Simulation summary

As measured, AlAs (F-43m) has a smallest direct gap of 3.0 eV (approximate). At the DFT (PBEsol) level, zinc-blende AlAs in F-43m shows a calculated minimum vertical gap between the valence and conduction bands of 1.90 eV.
In the lab, Cs2NaBiCl6 (Fm-3m) shows a = 10.839 Å (cubic double perovskite, single crystal, 300 K, X-ray diffraction). According to HSEsol, Cs2NaBiCl6 in Fm-3m has a unit-cell parameter a of 10.812 Å.